## orthorhombic SnSi$_{3}$ (Pmma), -1% uniaxial strain along [001]
r2SCAN meta-GGA results
unit cell dimension a: 4.004 angstrom
unit-cell edge length b: 4.060 angstrom
unit cell dimension c: 11.41 angstrom
crystal density: 3.633 g/cm³
average nearest-neighbor distance: 2.427 angstrom
shortest Si–neighbor distance in the first coordination shell: 2.384 angstrom

## rhombohedral Hf$_{2}$Cr$_{3}$Mn (R$\bar{3}$m)
r2SCAN meta-GGA results
unit cell dimension a: 4.962 angstrom
unit cell dimension c: 12.15 angstrom
crystal density: 10.92 g/cm³
average nearest-neighbor distance: 2.622 angstrom

## Pt3Ag2Cu (P-3m1), +2% uniaxial strain along [11-20]
r2SCAN meta-GGA results
unit cell dimension a: 2.768 angstrom
unit cell dimension c: 13.67 angstrom
crystal density: 15.62 g/cm³
average nearest-neighbor distance: 2.693 angstrom
shortest Pt–neighbor distance in the first coordination shell: 2.619 angstrom
longest Pt bond length in the first coordination shell: 2.885 angstrom

## orthorhombic GaAlPSb (Pmm2)
r2SCAN meta-GGA results
unit cell dimension a: 4.103 angstrom
unit-cell edge length b: 4.105 angstrom
unit cell dimension c: 5.821 angstrom
crystal density: 4.225 g/cm³
average nearest-neighbor distance: 2.469 angstrom

## PdPtH6 (R-3)
r2SCAN meta-GGA results
unit cell dimension a: 4.530 angstrom
unit cell dimension c: 11.52 angstrom
crystal density: 7.482 g/cm³
average nearest-neighbor distance: 1.681 angstrom
shortest Pd–neighbor distance in the first coordination shell: 1.722 angstrom
longest Pd bond length in the first coordination shell: 1.722 angstrom

## Zr2HfNbSe8 (C2/m)
r2SCAN+rVV10 results
unit cell dimension a: 12.39 angstrom
unit-cell edge length b: 7.401 angstrom
unit cell dimension c: 8.912 angstrom
crystal density: 6.134 g/cm³
average nearest-neighbor distance: 2.640 angstrom
lattice angle β of the conventional cell: 134.0 °

## In2Al2P3As (R3m)
r2SCAN meta-GGA results
unit cell dimension a: 4.051 angstrom
unit cell dimension c: 39.90 angstrom
crystal density: 3.966 g/cm³
average nearest-neighbor distance: 2.444 angstrom
shortest In–neighbor distance in the first coordination shell: 2.518 angstrom
longest In bond length in the first coordination shell: 2.563 angstrom

## trigonal InGa$_{2}$Al$_{3}$Sb$_{6}$ (P3m1), +2% biaxial strain in the (11-20) plane
r2SCAN meta-GGA results
unit cell dimension a: 4.457 angstrom
unit cell dimension c: 22.00 angstrom
crystal density: 4.749 g/cm³
average nearest-neighbor distance: 2.705 angstrom
shortest Ga–neighbor distance in the first coordination shell: 2.695 angstrom
longest Ga bond length in the first coordination shell: 2.728 angstrom

## trigonal Ti$_{4}$S$_{5}$Te$_{3}$ (P3m1), -1.2% uniaxial strain along [11-20]
r2SCAN+D3(BJ) results
unit cell dimension a: 3.520 angstrom
unit cell dimension c: 24.96 angstrom
crystal density: 4.588 g/cm³
average nearest-neighbor distance: 2.525 angstrom
shortest Te–neighbor distance in the first coordination shell: 2.719 angstrom
longest Te bond length in the first coordination shell: 2.783 angstrom

## tetragonal RuWO$_{4}$ (I4$_{1}$md)
r2SCAN meta-GGA results
unit cell dimension a: 6.763 angstrom
unit cell dimension c: 5.731 angstrom
crystal density: 8.843 g/cm³
average nearest-neighbor distance: 1.927 angstrom

## monoclinic Fr$_{2}$Ga$_{2}$As$_{2}$O (C2/m)
HSE06 hybrid DFT results
unit cell dimension a: 12.36 angstrom
unit-cell edge length b: 4.151 angstrom
unit cell dimension c: 8.820 angstrom
crystal density: 6.385 g/cm³
average nearest-neighbor distance: 2.478 angstrom
lattice angle β of the conventional cell: 120.3 °

## rhombohedral ZnHgPb$_{2}$O$_{6}$ (R3)
r2SCAN meta-GGA results
unit cell dimension a: 5.607 angstrom
unit cell dimension c: 14.63 angstrom
crystal density: 9.709 g/cm³
average nearest-neighbor distance: 2.119 angstrom

## triclinic In$_{2}$Se$_{5}$S (P1)
r2SCAN+D3(BJ) results
unit cell dimension a: 4.037 angstrom
unit-cell edge length b: 6.896 angstrom
unit cell dimension c: 8.910 angstrom
crystal density: 4.862 g/cm³
average nearest-neighbor distance: 2.431 angstrom
shortest In–neighbor distance in the first coordination shell: 2.479 angstrom

## rhombohedral In$_{5}$Ga$_{2}$P$_{5}$As$_{2}$ (R3m), at 2 GPa
HSE06 hybrid DFT results
unit cell dimension a: 4.089 angstrom
unit cell dimension c: 70.34 angstrom
crystal density: 4.980 g/cm³
average nearest-neighbor distance: 2.466 angstrom
shortest P–neighbor distance in the first coordination shell: 2.346 angstrom
longest P bond length in the first coordination shell: 2.539 angstrom

## CoNi3Ga4Ge4 (I-42m)
r2SCAN meta-GGA results
unit cell dimension a: 5.625 angstrom
unit cell dimension c: 10.88 angstrom
crystal density: 7.757 g/cm³
average nearest-neighbor distance: 2.460 angstrom
shortest Ni–neighbor distance in the first coordination shell: 2.459 angstrom
longest Ni bond length in the first coordination shell: 2.812 angstrom

## rhombohedral BiAlO3 (R3c)
r2SCAN meta-GGA results
unit cell dimension a: 5.373 angstrom
unit cell dimension c: 13.36 angstrom
crystal density: 8.473 g/cm³
average nearest-neighbor distance: 1.955 angstrom
experiment: a = 5.375, c = 13.391 Å (powder), density 8.201 g/cm³ (perovskite, from unit-cell volume)